Calculated properties

Task: estimate the PET-OMat-S (machine-learned potential) result for ZrAg3B2 in P6/mmm.
Answer: G_H 53.58 GPa, Hill-averaged Young's modulus 142.5 GPa, elastic stiffness coefficient c11 183.2 GPa, elastic stiffness coefficient c12 116.5 GPa, elastic stiffness coefficient c13 111.9 GPa and elastic stiffness coefficient c33 212.6 GPa

Q: What does MACE-MPA-0 (machine-learned potential) give for In2O4Pb in Cc?
A: The G_H is 14.44 GPa, the Hill-averaged Young's modulus is 37.82 GPa, the polycrystalline Poisson's ratio ν (Hill average) is 0.310, the polycrystalline P-wave velocity is 2.929 km s⁻¹, the shear sound speed (polycrystalline) is 1.537 km s⁻¹ and the Θ_D (elastic) is 190.3 K.

Task: estimate the SevenNet-0 (machine-learned potential) result for CuAl in R-3m.
Answer: G_H 31.36 GPa, Hill-averaged Young's modulus 85.87 GPa, elastic stiffness coefficient c11 124.3 GPa, elastic stiffness coefficient c12 81.55 GPa, elastic stiffness coefficient c13 95.82 GPa and elastic stiffness coefficient c33 247.0 GPa
Measurements on CuAl (C2/m) find a Young's modulus of 155 GPa.

Task: estimate the PET-OMat-S (machine-learned potential) result for Ru3Co2Al5 in C2/m.
Answer: G_H 106.7 GPa, Hill-averaged Young's modulus 268.9 GPa, polycrystalline Poisson's ratio ν (Hill average) 0.260, polycrystalline P-wave velocity 6.765 km s⁻¹, shear sound speed (polycrystalline) 3.855 km s⁻¹ and Θ_D (elastic) 544.5 K

Task: estimate the MACE-MPA-0 (machine-learned potential) result for GeNiPtSi in Pm.
Answer: G_H 59.43 GPa and Hill-averaged Young's modulus 157.7 GPa

Task: estimate the PET-OMAD-S (machine-learned potential) result for Ge3Si2Sn in Cc.
Answer: G_H 34.80 GPa, Hill-averaged Young's modulus 88.78 GPa, highest Γ-point phonon frequency of the simulation cell 387.2 1/cm and energy relative to the Imm2 ordering -2.353 meV atom⁻¹

Q: What does PBEsol give for wurtzite GeSi in P6_3mc?
A: The G_H is 55.95 GPa, the Hill-averaged Young's modulus is 136.7 GPa, the relative energy vs. the I-4m2 polymorph is 20.89 meV atom⁻¹, the polycrystalline Poisson's ratio ν (Hill average) is 0.222 and the Vickers hardness (empirical model) is 8.448 GPa.

Task: estimate the PBEsol result for beta-Y2Si2O7 in C2/m.
Answer: G_H 59.34 GPa, Hill-averaged Young's modulus 156.6 GPa, polycrystalline Poisson's ratio ν (Hill average) 0.320, polycrystalline P-wave velocity 7.447 km s⁻¹ and shear sound speed (polycrystalline) 3.836 km s⁻¹
Experimentally, Y2Si2O7 (C2/m) has a shear modulus of 65 GPa, a Young's modulus of 170 GPa and a Poisson's ratio of 0.32.